Mn3W2Br12 in #12 (element: W) was studied in r2SCAN+U+V, where its mean Hubbard parameter U from r2SCAN linear-response calculations equals 2.77 eV and its mean extended Hubbard parameter V for metal–ligand pairs (r2SCAN, linear response) equals 0.12 eV.
C4H8S2Br2 in #5 was studied in r2SCAN+D4, where its average volume per atom equals 13.5 Å^3/atom.
Within DFT (r2SCAN), YCo5P3 in #62 (remark: the magnetic order is undecided) is found to have a magnetization M of 0.00 μB/atom.
Within r2SCAN+U, Na2VSiO5 in #129 is found to have an average volume per atom of 11.6 Å^3/atom.
Within DFT (r2SCAN), MgIrZn2 in #139 is found to have an average volume per atom of 14.3 Å^3/atom.
Within DFT (PBE), copper sesquioxide (Cu2O3) in #167 is found to have a compression modulus of 177 GPa.
Within DFT (r2SCAN), Rb2MoF5 in P4/mmm is found to have an average volume per atom of 20.3 Å^3/atom.
Within DFT (r2SCAN), LaBeB in #187 is found to have a maximum local moment m_max of 0.16 μB, a magnetization of 0.03 T, an absolute value of the spin polarization at EF of 52 % and an energy change from FM to the most stable non-FM ordering of 27 meV per magnetic atom.
Th2MgH6 in I4/mmm was studied in r2SCAN+rVV10, where its shear modulus equals 27 GPa and its Young modulus equals 72 GPa.
Within DFT (PBE), tin(II) oxide (SnO) in #176 is found to have a magnetization M of 0.00 μB/atom.
Hf3GeO8 in #29 was studied in hybrid DFT (HSE06), where its magnetization M equals 0.00 μB/atom.
BaScS2Cl in #62 was studied in r2SCAN+rVV10, where its mass per unit volume equals 3.86 g/cc, its energy relative to competing phases equals 66 meV atom⁻¹ and its cohesive energy (E_coh) equals 5.27 eV atom⁻¹.
Within DFT (PBE), LaCrSb2 in #129 is found to have a maximum local moment m_max of 3.38 μB, a magnetization of 0.00 T, an absolute value of the spin polarization at EF of 0.0 % and an energy change from FM to the most stable non-FM ordering of -368 meV per magnetic atom.
Sr4Ti2Sb2O11 in #87 was studied in DFT (r2SCAN), where its E_f equals -2.79 eV atom⁻¹.
NO2I in #100 was studied in r2SCAN+D4, where its calculated band gap equals 1.37 eV.
Within DFT (PBE), Mg3Mn5O12 in #1 is found to have a calculated band gap of 0.59 eV.
Within DFT (r2SCAN), LiRhGe in #62 is found to have an E_f of -0.57 eV atom⁻¹.
FeVMoO7 in #2 was studied in r2SCAN+U, where its calculated min. direct gap equals 2.57 eV.
KSr2Tl in #225 was studied in DFT (r2SCAN), where its E_f equals -0.17 eV atom⁻¹.
Within DFT (r2SCAN), boric oxide (B2O3) in #98 is found to have a magnetization M of 0.00 μB/atom.
When LiBr (Fm-3m) is measured, the volume is 20.81 Å³/atom (diffraction). Within DFT (r2SCAN), NaCl-type lithium bromide is found to have an average volume per atom of 20.6 Å^3/atom.
Within DFT (PBE), TaMoOs4Ga2 in #123 is found to have an E_f of -0.08 eV atom⁻¹.
Within DFT (r2SCAN), HfW2Te4S2 in #6 is found to have a magnetization M of 0.00 μB/atom.
K2MoF5 in #123 was studied in r2SCAN+U, where its magnetization M equals 0.00 μB/atom.